{"compound": "Ag₄Zn₂Al", "space_group": "I4/mmm", "method": "vdW-DF-cx", "volume per atom [Å^3/atom]": 17.2}
{"compound": "SrOs2O6", "space_group": "P-31m", "method": "LDA", "volume per atom [Å^3/atom]": 13.3}
{"compound": "Ag₂CuAl₃", "space_group": "P3m1", "method": "PBEsol", "intrinsic resistivity at 300 K [micro-ohm cm]": 7.5}
{"compound": "Mg₄RhZn", "space_group": "P4/mmm", "method": "SevenNet-l3i5 (machine-learned potential)", "lowest ω_opt(Γ) (< 0 if imaginary) [cm-1]": 58.12}
{"compound": "MgCdS₂", "space_group": "R3m", "system": "biaxially strained by -0.75% in the (0001) plane", "method": "CHGNet 0.3.0 (machine-learned potential)", "volume per atom [Å^3/atom]": 24.6}
{"compound": "NiAs-type titanium monoarsenide", "system": "at 6 GPa", "method": "vdW-DF3-opt1", "volume per atom [Å^3/atom]": 16.6}
{"compound": "wurtzite CdS", "space_group": "P63mc", "system": "+0.5% uniaxial strain along [1-100]", "measured": "unstrained CdS (P63mc): band gap = 2.4 eV (bulk)", "method": "SCAN0", "computed energy band gap [eV]": 3.01}
{"compound": "Cs₄TeSeS₄", "space_group": "Cm", "method": "HSE06", "volume per atom [Å^3/atom]": 37.4}
{"compound": "CaB2HfO6", "space_group": "R-3c", "system": "-3.6% biaxial strain in the (0001) plane, other dimensions held", "method": "HSE06", "computed lowest direct band-gap energy E_dir [eV]": 7.027}
{"compound": "BaSrPdAg", "space_group": "Amm2", "system": "+1% biaxial strain in the (001) plane", "method": "PET-OMat-S (machine-learned potential)", "strain energy Es [meV/atom]": 0.846, "avg. in-plane stress (+ = tension) [GPa]": 0.431}
{"compound": "Ge₂STe", "space_group": "Cm", "system": "biaxially strained by +1% in the (100) plane", "method": "HSE06", "computed lowest direct band-gap energy E_dir [eV]": 1.085, "strain energy Es [meV/atom]": 1.198, "avg. in-plane stress (+ = tension) [GPa]": 0.823}
{"compound": "MnPtO₃", "space_group": "R3̄", "method": "PBEsol", "formation enthalpy [eV per atom]": -0.92}
{"compound": "BaCa₂Zn", "space_group": "P4/mmm", "method": "MACE-MPA-0 (machine-learned potential)", "volume per atom [Å^3/atom]": 37.5}
{"compound": "Si₃Ge₂Sn", "space_group": "I4̄m2", "method": "PET-OMat-S (machine-learned potential)", "K0 [GPa]": 65}
{"compound": "lonsdaleite germanium", "system": "biaxially strained by -1.2% in the (112̄0) plane", "method": "AM05", "lowest ω_opt(Γ) (< 0 if imaginary) [cm-1]": 48.51}
{"compound": "calcium indium oxide (CaIn₂O₄)", "space_group": "Fd3̄m", "system": "under biaxial strain of -3.6% in the (001) plane, other dimensions fixed", "measured": "unstrained CaIn2O4 (orthorhombic, Pnma): band gap = 3.88 eV (powder, diffuse reflectance)", "method": "r²SCAN+rVV10", "computed lowest direct band-gap energy E_dir [eV]": 2.956}
{"compound": "WRh₂Al", "space_group": "I4/mmm", "method": "PBEsol", "Debye temperature ΘD from the average sound velocity [K]": 363.6}
{"compound": "TiZn2Ge", "space_group": "P4/mmm", "method": "r2SCAN", "basal-plane ρλ [10⁻¹⁶ Ω m²]": 13.29, "(ρλ)_c [10⁻¹⁶ Ω m²]": 16.45}
{"compound": "Zr3Nb3N4", "space_group": "R32", "method": "PBEsol+DMFT", "computed energy band gap [eV]": 0.00}
{"compound": "ZrAuAl", "space_group": "P-6m2", "method": "PET-OMAD-S (machine-learned potential)", "K0 [GPa]": 124}
{"compound": "BaCaScTaO₆", "space_group": "F4̄3m", "method": "PBEsol", "electron band mass [m₀]": 0.55}
{"compound": "Pb₂Sn₂S₃Te", "space_group": "Amm2", "method": "LDA", "remark": "doubtful: the gap is so narrow that the bands may be inverted", "direction-averaged hole mass mh (harmonic mean) [m₀]": 0.122}
{"compound": "CrVCoSi", "space_group": "F4̄3m", "method": "SevenNet-0 (machine-learned potential)", "remark": "without LO-TO splitting", "ω_max(Γ) [cm-1]": 266}
{"compound": "Sr₃CaBr₈", "space_group": "I4/mmm", "system": "uniaxially strained by +3% along [001]", "method": "HSE06", "volume per atom [Å^3/atom]": 33.7}
{"compound": "zirconium orthogermanate (ZrGeO₄)", "space_group": "Cmmm", "method": "SG4", "static relative permittivity": 24.7}
{"compound": "SnGe3C2", "space_group": "P3m1", "method": "HSE06", "volume per atom [Å^3/atom]": 16.9}
{"compound": "GaAlB₃N₅", "space_group": "R3m", "system": "at 20 GPa", "method": "HSE06", "volume per atom [Å^3/atom]": 7.3}
{"compound": "PdInSb", "space_group": "Fmmm", "system": "on the lattice of AgInSb", "method": "vdW-DF-C09", "DOS within ~0.2 eV of EF [states/eV per atom]": 0.454}
{"compound": "MgZrCo₄", "space_group": "F4̄3m", "method": "PBEsol", "DOS within ~0.2 eV of EF [states/eV per atom]": 1.253, "degree of spin polarisation around EF [%]": -48.92, "max. atomic spin moment ms [μ_B]": 0.882}
{"compound": "Hg₄SeTe₃", "space_group": "R3̄m", "method": "SevenNet-0 (machine-learned potential)", "lowest ω_opt(Γ) (< 0 if imaginary) [cm-1]": -73.04}
{"compound": "Ca₂ScNbO₆", "space_group": "Fm3̄m", "method": "BEEF-vdW", "remark": "doubtful", "direction-averaged hole mass mh (harmonic mean) [m₀]": 1.370}
{"compound": "SrAgIn₂", "space_group": "R3m", "method": "r²SCAN+SOC", "DOS within ~0.2 eV of EF [states/eV per atom]": 0.370, "⟨vF⟩ [10⁵ m/s]": 7.551}